We ran PET-OMat-S (machine-learned potential) on tetragonal Co2NbSi3 in P-4m2 and found that its elastic constant C44 is 27.38 GPa, its Poisson's ratio from the Hill-averaged bulk and shear moduli is 0.366, its aggregate compressional wave velocity VP is 6.333 km s⁻¹, its polycrystalline transverse sound velocity is 2.908 km s⁻¹ and its Debye temperature derived from elastic moduli is 403.9 K.
As measured, Mg2GeO4 (Fd-3m) has a volume of 10.01 Å³/atom (diffraction). When Mg2GeO4 in Fd-3m is calculated with MN15, the atomic volume is 10.1 A^3/atom.
We ran GGA-PBEsol on ZrTaSi in P-62m and found that its electronic density of states near the Fermi level (within about 0.2 eV) is 0.933 states/eV per atom.
We ran HSE06 on BaAlF6 in Fm-3m and found that its calculated bandgap is 0.00 eV.
We ran PET-OMAD-S (machine-learned potential) on orthorhombic Al2As2GaSb in Imm2 and found that its atomic volume is 24.7 A^3/atom.
We ran PET-OMat-S+D3(BJ) (machine-learned potential) on monoclinic Ba2H7Tc in Cm (+2.25% [001]/[010] shear strain) and found that its lowest q = 0 optical phonon frequency ν_opt (minus sign if imaginary) is 25.17 cm-1.
We ran GGA-PBEsol on BaRaSe2 in P4/mmm (1 + 1 superlattice) and found that its mean electronic dielectric constant ε∞ is 5.404, its static refractive index n(0) averaged over directions is 2.325 and its birefringence Δn (ne − no) is 0.000.
We ran r2SCAN+rVV10+SOC on tetragonal Be2CdSe4Zn in I-4 and found that its formation enthalpy is -0.83 eV per atom.
We ran HSE06 on tetragonal CdMg2O5Zn2 in I-4m2 (remark: without LO-TO splitting) and found that its top zone-centre optical mode is 642 cm-1.
We ran HSE06 on rhombohedral Ag3C6LiNa2 in R32 and found that its formation enthalpy is 0.38 eV per atom.
We ran HISS on tetragonal CaIr2PSi in I4mm and found that its lowest q = 0 optical phonon frequency ν_opt (minus sign if imaginary) is 114.8 cm-1.
When trigonal titania (TiO2) in P-3m1 is calculated with vdW-DF2, the highest zone-center phonon frequency of the computed cell is 596.8 cm-1.